Simulation summary

Within r2SCAN meta-GGA, RuRh2In3 in P4/mmm is found to have a volume of 16.5 Å³ per atom.
Within r2SCAN meta-GGA, rhombohedral hafnium titanium chromium nitride (HfTi2Cr2N5) in R3m is found to have a volume of 9.7 Å³ per atom.
tetragonal tantalum phosphide (TaP) in I4_1md (uniaxial strain ∥ [110]: -0.8%) was studied in OFR2, where its volume equals 15.6 Å³ per atom.
Within PET-OMAD-S (machine-learned potential), CuAu-ordered InCuS2 in P-4m2 is found to have a volume of 20.8 Å³ per atom. When InCuS2 (I-42d) is measured, the volume is 21.20 Å³/atom (diffraction).
Within PET-OMAD-S (machine-learned potential), rhombohedral Nb-W compound Nb6W in R-3 is found to have a volume of 17.2 Å³ per atom.
Within MACE-MPA-0 (machine-learned potential), tetragonal CuPTe3 in P4_2/mnm ((001) plane strained biaxially by -0.75%) is found to have a volume of 29.2 Å³ per atom.
Within optPBE-vdW, rhombohedral ordered PbS0.5Se0.5 in R3m is found to have a volume of 29.9 Å³ per atom.
Within DFT (PBEsol), V6RuCo in Pm-3 (+0.5% uniaxial strain along [001]) is found to have a volume of 12.7 Å³ per atom.